DFT results

Compound	Space group	Case	Theory	Computed energy gap [eV]	experiment
ZrSeTe	C2/m	+0.8% uniaxial strain along [100]	BEEF-vdW	0.00	-
Mg₂SnZnO₄	Pmm2	-	RS-DDH	2.07	-
A-lanthanum oxide	-	+2% uniaxial strain along [1-100]	HSE06	5.17	unstrained La2O3 (P-3m1): band gap 5.5 eV (optical edge)
Pb₃Ge₅	Amm2	on the lattice of Sn3Ge5	HSE06	0.00	-
MgGa₂SiN₄	I4̄2m	+3% biaxial strain in the (001) plane	GW (G0W0 from r²SCAN)	4.20	-
AlGaN₂	P4/mmm	1 + 1 superlattice	LDA	0.93	-
Ag4Sn2SeS3Te2	P1	-	PBEsol	0.00	-
Zr2Se3Te	P3m1	-	HSEsol	0.00	-
CuLuS2	R-3m	-	r2SCAN	1.52	-
calcium tungstate	P2/c	-	HSE06	5.07	-
Cu₂GeSiAs₄	I4̄2m	-	r²SCAN+SOC	0.00	-
Hg₂Zn₃S₅	R3m	-	PBE0	2.24	-